DFT results

We ran DFT-PBEsol on NbNi3Te4 [P-43m] and found that its atomic volume is 22.7 Å³ per atom.
When tetragonal perovskite strontium zirconium oxide (at a pressure of 3 GPa) is calculated with DFT-PBEsol, the atomic volume is 13.4 Å³ per atom. As measured, SrZrO3 (Pnma) at ambient pressure has a volume of 13.79 Å³/atom (diffraction).